r2SCAN meta-GGA run on hexagonal EuRh6Sb4 (space group #187) finished: V/N = 18.3 Å^3/atom
r2SCAN+D4 run on NbO2F (space group Amm2) finished: computed band gap = 2.19 eV; vs observed: NbO2F (alloy, Pm-3m): band gap 3.2 eV
r2SCAN+rVV10 run on tetragonal BaCuN(001) slab (space group #139) finished: specific surface energy = 0.74 J/m^2
r2SCAN meta-GGA run on hexagonal B6MoNb2 (space group #191) (remark: the magnetic order is undecided) finished: largest site-resolved magnetic moment = 0.35 μB, magnetization = 0.07 T, magnitude of the spin polarization at the Fermi level = 6 %, energy of the lowest non-ferromagnetic order relative to the ferromagnetic state = -2.7 meV per magnetic atom